With DFT (r2SCAN), we obtain for NiSi3P4 (Pmn21, #31) a formation energy from the elements of -0.3 eV per atom.

Calculations on Sc2MoN4 (Fd-3m) with DFT (r2SCAN) yield a calculated smallest valence-to-conduction band separation at the same k-point of 1.00 eV.

With perturbation theory (r2SCAN), we obtain for Be2Sn2AsP3 (C2, #5) a high-frequency dielectric constant ε_∞ used in the AMSET calculation of 10.2.

With hybrid DFT (HSE06), we obtain for Ba2ZnS3 (Pnma, #62) a calculated energy gap of 2.9 eV. Experimentally, it has a band gap of 3.18 eV (powder, optical absorption spectrum).